Task: estimate the r2SCAN+rVV10 result for MgHgTe2 (R3m).
Answer: largest principal value of the r2SCAN BTE lattice thermal conductivity tensor at room temperature 1.77 W m⁻¹ K⁻¹ and κ_L enhancement of the isotopically pure crystal over natural abundance at room temperature in r2SCAN with van der Waals interactions 0.8 %

Q: What does r²SCAN give for Ca5Ag3 (No. 140)?
A: The cell volume per atom is 29 Å³/atom.
In experiments on Ca5Ag3 (I4/mcm), the volume is 30.32 Å³/atom (diffraction).

Q: What does full matrix elements in PBEsol, on HSE06's bands give for Cu2GaAlTe4 (I-4) (remark: not converged)?
A: The electron mobility calculated with full electron–phonon matrix elements is 690 cm²/(V s).

Task: estimate the DD-r2SCANH with spin-orbit coupling result for InAlTe3 (No. 9).
Answer: DD-r2SCANH minimum direct gap minus fundamental gap 0.32 eV

Task: estimate the r²SCAN result for Hf4C3O (No. 166).
Answer: shear modulus 156 GPa and Young's modulus of elasticity 382 GPa

Task: estimate the phonons at Γ and the response to a field (r2SCAN) result for SnS2 (Fd-3m).
Answer: total (electronic + ionic) dielectric constant passed to AMSET 12.6 and effective polar phonon frequency in energy units 33 meV

Task: estimate the HSE06 result for Rb2AgCrCl6 (No. 225).
Answer: calculated energy band gap 3.0 eV

Task: estimate the r2SCAN+U result for CaNiGe2O6 (C2/c).
Answer: phonon mean free path at 50% cumulative lattice thermal conductivity at room temperature (BTE, r2SCAN+U) 26.7 nm and r2SCAN+U BTE 4ph share of heat-carrying phonon scattering at room temperature 6.9 %

Q: What does a thermal average over PBEsol's bands (fitted to HSE06's, with spin-orbit coupling) give for CdAsP (No. 24)?
A: The HSE06 hole conductivity mass m*_cond is 0.584 m₀.

Q: What does r²SCAN give for CeTh3O8 (No. 166)?
A: The magnetic moment is 0.0 μB per atom.

Q: What does AMSET without the carriers' screening of phonons (r2SCAN's bands fitted to HSE06's, with spin-orbit coupling) give for Y2BeO4 (No. 62)?
A: The relative contribution of polar optical phonons to electron scattering in the pure crystal at 900 K is 99 %, the best-to-worst-axis S²σ ratio at 900 K from AMSET, at the electron concentration that maximizes the best-axis S²σ is 2.3, the n-type PF_max at 900 K (AMSET, best axis) is 2.4 μW/(cm K²), the electrical conductivity at an electron concentration of 10¹⁹ cm⁻³ and 900 K (AMSET) is 8 S/cm and the μ_n from AMSET at 900 K and 10¹⁹ electrons/cm³ is 5 cm²/(V s).

Task: estimate the r2SCANh result for SrGa4O7 (No. 15).
Answer: calculated E_g (direct) 4.14 eV, calculated band gap including spin-orbit coupling 4.14 eV, volumetric mass density 4.68 g/cm³ and energy above the lowest-energy combination of other phases 3 meV atom⁻¹

Q: What does r2SCAN, with independent particles give for SrHg2In2 (No. 139)?
A: The extinction coefficient k of the film at 365 nm is 3.24 and the thin-film refractive index (n) at λ = 365 nm is 1.76.

Task: estimate the r²SCAN result for KPb4Se5 (No. 87).
Answer: volumetric mass density 7.12 g/cm³, energy above the lowest-energy combination of other phases 39 meV atom⁻¹, cohesive energy 3.20 eV/atom and density of states at the Fermi level 0.57 per eV per atom

Q: What does r2SCAN+rVV10 give for NaGaS2 (I-42d)?
A: The volumetric mass density is 2.92 g/cm³, the energy above the lowest-energy combination of other phases is -27 meV atom⁻¹ and the cohesive energy is 3.71 eV/atom.

Task: estimate the r²SCAN result for LaRhCu (Imma).
Answer: shear modulus 26 GPa and Young's modulus of elasticity 71 GPa

Q: What does r2SCAN+rVV10 give for Sn2Te3 (R-3m)?
A: The bulk modulus B is 34 GPa.

Task: estimate the r2SCAN+rVV10 with independent particles and HSE06's gap, at long wavelengths result for Cu2Ga2TeS3 (No. 5) (gap: HSE06, wavelength: 589, thickness: 500).
Answer: independent-particle refractive index in the long-wavelength limit 2.76 and long-wavelength birefringence in the independent-particle approximation 0.012

Q: What does r2SCANh give for GeO (P212121)?
A: The high-frequency dielectric constant is 5.99, the frequency of the lowest-lying optic mode at the zone centre is 39 cm⁻¹ and the frequency of the highest optical mode at the Γ point (LO–TO splitting included) is 680 cm⁻¹.

Q: What does r²SCAN give for Zr3SiO8 (No. 121)?
A: The ε_s is 21.

Task: estimate the PBEsol result for MnP-type vanadium monoarsenide.
Answer: cell volume per atom 15 Å³/atom

Task: estimate the r²SCAN result for the (110) surface of Hf3SiO8 (P-43m).
Answer: surface energy σ 1.8 J m⁻²

Q: What does r²SCAN give for antiperovskite Mn3PtN (Pm-3m)?
A: The cell volume per atom is 13 Å³/atom.
As measured, it has a volume of 12.53 Å³/atom (diffraction).

Q: What does r²SCAN give for Lu2Si2O7 (lutetium disilicate) (No. 12)?
A: The volumetric mass density is 6.24 g/cm³, the energy above the lowest-energy combination of other phases is -20 meV atom⁻¹ and the cohesive energy is 6.93 eV/atom.
As measured, it has a density of 6.23 g/cm³ (thortveitite type, monoclinic).

Task: estimate the r²SCAN result for MnRu3 (No. 194).
Answer: cell volume per atom 13 Å³/atom

Q: What does r²SCAN give for CaZr(BO3)2 (calcium zirconium borate) (No. 148)?
A: The formation energy per atom is -3.2 eV/atom.

Task: estimate the G₀W₀@r2SCAN result for ScTi (P-6m2).
Answer: excited-electron lifetime at 2 eV from one-shot GW 3.34 fs, G0W0 electron inelastic mean free path at 2 eV 0.5 nm, G0W0 electron inelastic mean free path at 5 eV 0.3 nm, hot-hole lifetime at 2 eV (G0W0) 1.6 fs and inelastic scattering length of holes at 2 eV in the G0W0 approximation 0.6 nm

Task: estimate the r²SCAN result for Pr2C2H (No. 11).
Answer: volumetric mass density 5.86 g/cm³, energy above the lowest-energy combination of other phases 10 meV atom⁻¹ and density of states at the Fermi level 0.41 per eV per atom

Task: estimate the r2SCAN with the coupling to phonons result for Zr2BN (No. 63).
Answer: Sommerfeld coefficient γ (r2SCAN, SOC-corrected where applicable) 4.45 mJ/(mol K²)

Q: What does MPB, on r2SCAN with the gap of HSE06 give for Ca2AlTaO6 (No. 14)?
A: The short-wavelength limit of anomalous group-velocity dispersion in a waveguide is 587 nm.

Q: What does r2SCAN+rVV10 give for In7GaSb8 (No. 216)?
A: The formation energy per atom is -0.2 eV/atom.

Q: What does PBEsol give for the (1 1 0) surface of Ag2Au3Zn3 (No. 71)?
A: The work function is 4.7 eV.